Pt2Zn [C2/m] by r²SCAN -> permittivity at 633 nm (ε1) -1.3, permittivity at 633 nm (ε2) 25
ZnMoO4 [P2/c] by r²SCAN -> hole mass (at 19° from c) 1.7 m_e, hole mass (at 19° from the normal to the bc plane) 2.6 m_e, hole mass (along b) 4.1 m_e
Li8LuO6 [R-3] by r²SCAN -> site moments (Lu) 0.12 μB, site moments (O) 0.14 μB
PdTeI6 [C2/m] by r2SCAN+rVV10 -> formation energy -0.10 eV per atom
Cs4NaHf3H2F19 [P21/m] by r²SCAN -> formation energy -3.48 eV per atom
Rb2GeSb2 [Ibam] by r2SCAN+rVV10 -> formation energy -0.41 eV per atom
Au3NbSe4 [P-43m] by r2SCAN+rVV10 -> bulk over shear modulus 2.05, longitudinal sound speed 2.78 km/s, transverse sound speed 1.51 km/s, mean sound speed 1.68 km/s, Debye temperature 167 K, minimum lattice thermal conductivity 0.36 W/(m K)
Sr3ZnIrO6 [C2/c] by HSE -> sizes of the largest moments within atomic spheres (Ir) 0.50 μB; vs experimental value: Sr3ZnIrO6 (R-3c): ordered moment 0.87 μB (for Ir, at 1.5 K, by neutron diffraction, on a powder)